When HfZr2Nb6Mo3 (Cmmm) is calculated with hybrid DFT (HSE06), the electronic density of states near the Fermi level (within about 0.4 eV) is 0.908 states/eV per atom and the energy relative to the composition-weighted average of HfNb2Mo and ZrNb2Mo in their P4/mmm forms is 0.505 meV/atom.
We ran DFT (r2SCAN) on Ga3PSb2 (I-4m2, #119) and found that its calculated VBM–CBM gap is 0.44 eV.
We ran DFT (PBEsol) on the Ni-Au-Cu compound NiAuCu2 (R3m, #160) and found that its cell volume per atom is 12.8 Å³/atom.
When the V-Au compound VAu (P4/mmm, #123) (on the lattice of VPt) is calculated with optB86b-vdW, the ρλ figure of merit for basal-plane transport is 4.731 10⁻¹⁶ Ω m² and the ρλ product along [001] is 9.344 10⁻¹⁶ Ω m².
We ran PET-OMat-S (machine-learned potential) on ScTiFe4 (F-43m) and found that its shear modulus (VRH average) is 70.48 GPa, its aggregate Young's modulus Y (VRH) is 179.4 GPa, its elastic stiffness constant C11 is 208.7 GPa, its elastic stiffness constant C12 is 93.08 GPa, its elastic stiffness constant C44 is 80.45 GPa and its VRH Poisson's ratio is 0.273.
Experimentally, Au3Li (Pm-3m) has a volume of 15.68 Å³/atom (diffraction). When the Au-Li compound Au3Li (Fmmm, #69) is calculated with DFT (r2SCAN), the cell volume per atom is 16.4 Å³/atom.
When the Ba-Zn compound BaZn5 (P6/mmm, #191) is calculated with DFT (LDA), the cell volume per atom is 19.3 Å³/atom.
We ran DFT (r2SCAN) on GaAl2BN4 (P3m1, #156) (remark: without LO-TO splitting) and found that its highest-frequency Γ mode without LO–TO splitting is 1113 1/cm.